First-principles data

When trigonal ordered Ge0.5Si0.5O2 in P321 is calculated with optB88-vdW, the calculated E_g is 3.86 eV.
We ran MACE-MPA-0 (machine-learned potential) on monoclinic Sc4YInN6 in Pm and found that its enthalpy of formation is -1.53 eV/atom.
When orthorhombic V2W5N7 in Amm2 (sheared by +4.5% between the [010] and [001] axes) is calculated with DFT-PBE, the electronic DOS in a window of about ±0.4 eV centered on the Fermi energy is 0.508 states/eV per atom, the strain energy is 14.52 meV atom⁻¹ and the τ is 10.38 GPa.
We ran DFT-r2SCAN on cubic BaSnO3 in Pm-3m (remark: doubtful: two programs disagree under PBEsol) and found that its Poisson's ratio (Voigt–Reuss–Hill average) is 0.233 and its longitudinal sound speed in the polycrystalline material is 6.418 km/s. When BaSnO3 (Pm-3m) is measured, the Poisson's ratio is 0.22 (cubic, ceramic) and the longitudinal speed of sound is 6.15 km/s (cubic perovskite).
When orthorhombic ScPb2TaO6 in Amm2 is calculated with DFT-PBEsol, the calculated E_g is 2.77 eV.
We ran DFT-PBEsol on monoclinic La2TaSbO8 in Cm ((010)-plane biaxial strain: +2%) and found that its calculated direct gap E_g,dir is 3.421 eV.
We ran DFT-r2SCAN on TiZrO4 in R-3m and found that its V/N is 10.1 Å³ per atom.
We ran DFT-PBE on a sheet of W2Mo2S7Se (isotropic in-plane strain of +1%) and found that its average nearest-neighbour interatomic distance is 2.431 Å, its height difference Δz between the highest and lowest atoms is 3.318 Å, its distance from molybdenum to the closest atom in its first coordination shell is 2.419 Å and its largest Mo–ligand distance in the first coordination shell is 2.542 Å.
When cubic GeO2 in Fm-3m is calculated with WC (remark: doubtful), the electronic DOS in a window of about ±0.2 eV centered on the Fermi energy is 0.044 states/eV per atom.
We ran r2SCAN+D3(BJ) on trigonal InGa3Se3S in P3m1 (at 6 GPa) and found that its V/N is 21.9 Å³ per atom.
We ran SevenNet-l3i5 (machine-learned potential) on a sheet of MnNiP2S6 (uniaxial Δa/a_0 = -2%, with a the shortest lattice vector) and found that its strain energy is 1.809 meV atom⁻¹ and its σ_2D (uniaxial, tensile positive) is -0.977 N/m.
When trigonal Zr4S2Se3Te3 in P3m1 is calculated with r2SCAN+rVV10, the V/N is 27.0 Å³ per atom.
When rhombohedral CdZrN2 in R-3m is calculated with DFT-PBE (remark: doubtful), the reciprocal of the direction-averaged inverse hole effective mass is 0.626 m_0.
When trigonal GeBi3SbS7 in P3m1 is calculated with optB88-vdW, the electron band mass is 0.24 m_0.
We ran B3LYP on InGa3Sb4 in P-43m (-2.25% biaxial strain in the (111) plane) (remark: doubtful: it includes the strain energy of another functional's geometry) and found that its strain energy is 18.79 meV atom⁻¹.
We ran DFT-r2SCAN on trigonal ordered Ga0.5Al0.5N in P3m1 ((0001)-plane biaxial strain: +1.6%) (remark: doubtful: two programs disagree under PBEsol) and found that its reciprocal of the direction-averaged inverse hole effective mass is 0.746 m_0.
We ran DFT-PBEsol on AgLi7O4 in P2/m and found that its V/N is 12.4 Å³ per atom.
When rhombohedral ScAl3O6 in R3 (+2.4% uniaxial deformation along [0001]) is calculated with HSE03, the calculated E_g is 6.97 eV.
When Ru2PtAgAl in I4mm (+4.5% uniaxial strain along [110]) is calculated with DFT-PBEsol, the lattice parameter a is 2.944 Å, the lattice parameter c is 16.75 Å, the crystal density is 12.18 g cm⁻³, the average nearest-neighbour interatomic distance is 2.588 Å, the distance from platinum to the closest atom in its first coordination shell is 2.678 Å and the largest Pt–ligand distance in the first coordination shell is 2.944 Å.
When orthorhombic CaBaHf2O6 in Amm2 is calculated with GW (G0W0@PBE), the calculated direct gap E_g,dir is 5.569 eV.
We ran DFT-PBE on monoclinic W2MoSi6 in C2/m and found that its enthalpy of formation is -0.39 eV/atom.
When double perovskite Ba2YNbO6 is calculated with DFT-r2SCAN, the V/N is 15.1 Å³ per atom. As measured, Ba2YNbO6 (Fm-3m) has a volume of 14.99 Å³/atom (diffraction).
We ran rev-vdW-DF2 on monoclinic MnPS3 in C2/m (-1.5% uniaxial deformation along [100]) and found that its magnetic moment per atom is 0.00 μ_B/atom.
We ran DFT-PBE on rhombohedral Li3Ni3TeO8 in R-3m and found that its electronic DOS in a window of about ±0.4 eV centered on the Fermi energy is 0.223 states/eV per atom, its spin polarisation in the vicinity of the Fermi level is 82.03 % and its maximum local spin moment is 1.321 Bohr magnetons.
When HfSi2N4 in Imma (on the lattice of GeSi2N4) is calculated with DFT-r2SCAN, the electron band mass is 0.37 m_0.
When B2 YZn in Pm-3m ((111)-plane biaxial strain: -2%) is calculated with DFT-PBE, the electronic DOS in a window of about ±0.2 eV centered on the Fermi energy is 1.135 states/eV per atom, the mean Fermi velocity ⟨v_F⟩ is 2.951 10⁵ m/s, the strain energy is 7.861 meV atom⁻¹ and the average in-plane stress (σ_xx + σ_yy)/2 (tensile > 0) is -2.785 GPa.
When RuNi3Si8 in Cmmm is calculated with MACE-MPA-0 (machine-learned potential), the V/N is 13.9 Å³ per atom.
When IrPtSi2 in Pmn21 is calculated with SevenNet-0 (machine-learned potential) (remark: without LO-TO splitting), the highest optical phonon frequency at Γ is 332 cm⁻¹.
When monoclinic Se2SiO6 in P21/c is calculated with HSE06@PBE, the calculated E_g is 5.83 eV.
When rhombohedral Mn2O3 in R-3c (in the ferromagnetic phase) is calculated with HSE03 (remark: doubtful: a missing or small moment may come from starting with too little spin, or none), the magnetic moment per atom is 0.80 μ_B/atom.
When willemite-II Si3N4 (at 3 GPa) is calculated with TPSS, the V/N is 9.5 Å³ per atom. Experimentally, Si3N4 (P63/m) at ambient pressure has a volume of 10.39 Å³/atom (200 K, diffraction).
When orthorhombic Ag7Cd in Cmmm ((010)-plane biaxial strain: -1%) is calculated with DFT-PBEsol, the lattice parameter a is 5.689 Å, the b-axis length is 8.306 Å, the lattice parameter c is 5.708 Å, the crystal density is 10.68 g cm⁻³, the average nearest-neighbour interatomic distance is 2.838 Å and the distance from silver to the closest atom in its first coordination shell is 2.831 Å.